NaAuCl2 in P4/mmm / SevenNet-0 (machine-learned potential) / C11 38.42 GPa / C12 29.53 GPa / C13 32.17 GPa / C33 76.92 GPa / C44 6.47 GPa
TiNbC in R3m / GGA-PBEsol / ΔHf -0.6 eV/atom
berlinite (aluminium orthophosphate), -2.4% biaxial strain in the (11-20) plane, other dimensions held / r²SCAN / calculated band gap 6.7 eV [measured: unstrained AlPO4 (phase not stated): optical gap = 8.1 eV]
ScTaO4 in P-1, +0.5% uniaxial strain along [100] / SevenNet-l3i5 (machine-learned potential) / strain energy Es 0.184 meV atom⁻¹ / uniaxial stress (tension positive) 1.057 GPa
Na9Ga4 in Cmcm, -1.5% biaxial strain in the (001) plane / r²SCAN (remark: doubtful) / density of states N(E) averaged over approximately EF ± 0.4 eV 0.391 states/eV per atom
CuPt-ordered Ga2PAs in R3m, +1.6% uniaxial strain along [0001] / GFN1-xTB (tight binding) / average volume per atom 23 Å^3/atom
AlBN2 in P3m1, -0.8% biaxial strain in the (0001) plane / GGA-PBE / average ε∞ 4.893
3R-MoS2 in R3m, +1.5% biaxial strain in the (0001) plane / r²SCAN+rVV10 / lowest optical-branch frequency at the BZ center (negative for an imaginary mode) 282.6 cm^-1
beta-PtO2 in Pnnm, -1.2% biaxial strain in the (001) plane / r²SCAN (remark: without LO-TO splitting) / ω_max(Γ) 732 cm^-1 [measured: unstrained PtO2 (α, P-3m1): highest zone-centre phonon = 560 cm⁻¹ (Eg, highest of Raman-active modes only, Raman scattering)]
ordered RuGe0.5Si0.5 in P2_1, +3% uniaxial strain along [100] / MACE-MPA-0 (machine-learned potential) / strain energy Es 5.798 meV atom⁻¹ / uniaxial stress (tension positive) 4.241 GPa
ScAuTi2O6 in I-42m / r²SCAN / density ρ 6.595 g/cc / mean nearest-neighbour distance 2.040 angstrom / a 5.285 angstrom / c lattice constant 7.818 angstrom / average of the 8 shortest interatomic distances from the Au site 2.603 angstrom
ScZnAlO4 in R3m, -1.5% biaxial strain in the (0001) plane / rigid-ion Morse (force field) / strain energy Es 4.724 meV atom⁻¹ / average in-plane normal stress (+ tensile, − compressive) -4.867 GPa
zinc-blende SiGe in F-43m, +0.8% biaxial strain in the (001) plane / GW (G0W0 from PBE) / calculated band gap 0.9 eV [measured: Si0.5Ge0.5 (alloy, amorphous): optical gap = 1.45 eV (film, hydrogenated a-Si,Ge:H, about 50 at.% Ge, glow discharge, Tauc plot)]
nickeline (nickel monoarsenide) in P6_3/mmc / r²SCAN / average volume per atom 14 Å^3/atom [measured: volume = 14.07 Å³/atom (diffraction)]
ZrSn2GeSi2N8 in Pm, -4.5% uniaxial strain along [001] / HSE / calculated minimum vertical band gap 2.726 eV
Co6Cu in P-3m1 / PET-OMat-S (machine-learned potential) (remark: without LO-TO splitting) / ω_max(Γ) 294 cm^-1
ordered GaP0.25Sb0.75 in P-4m2 / SevenNet-0+D3(BJ) (machine-learned potential) / lowest optical-branch frequency at the BZ center (negative for an imaginary mode) 41.82 cm^-1
CuNi7C2 in P4/mmm / AM05 / net magnetization 0.2 Bohr magnetons per atom
cubic SrVO3 in Pm-3m, +1% biaxial strain in the (111) plane, other dimensions held / SevenNet-0 (machine-learned potential) / strain energy Es 2.281 meV atom⁻¹ / average in-plane normal stress (+ tensile, − compressive) 3.016 GPa
Ag4CuNiSn2 in Pm, -1.2% biaxial strain in the (010) plane / GGA-PBEsol / density of states N(E) averaged over approximately EF ± 0.2 eV 0.367 states/eV per atom / strain energy Es 2.429 meV atom⁻¹ / average in-plane normal stress (+ tensile, − compressive) -1.830 GPa
TlBiSSe in P4/mmm / PBE+D3(BJ) (remark: doubtful) / density of states N(E) averaged over approximately EF ± 0.2 eV 0.411 states/eV per atom / mean Fermi velocity ⟨vF⟩ 4.265 10⁵ m/s
hcp elemental ruthenium, +0.75% biaxial strain in the (10-10) plane / EAM (force field) / strain energy Es 2.033 meV atom⁻¹ / average in-plane normal stress (+ tensile, − compressive) 1.969 GPa
silver indium ditelluride in P-4m2, at 0.5 GPa / GGA-PBE / a 4.572 angstrom / c lattice constant 6.560 angstrom / density ρ 5.787 g/cc / mean nearest-neighbour distance 2.797 angstrom / shortest center-to-vertex distance in the In coordination polyhedron 2.848 angstrom / longest In bond length in the first coordination shell 2.848 angstrom [measured: AgInTe2 (chalcopyrite, I-42d) at ambient pressure: density = 6.12 g/cm³ (X-ray)]
YNi2P2 in I4/mmm / GGA-PBEsol / density of states N(E) averaged over approximately EF ± 0.2 eV 0.303 states/eV per atom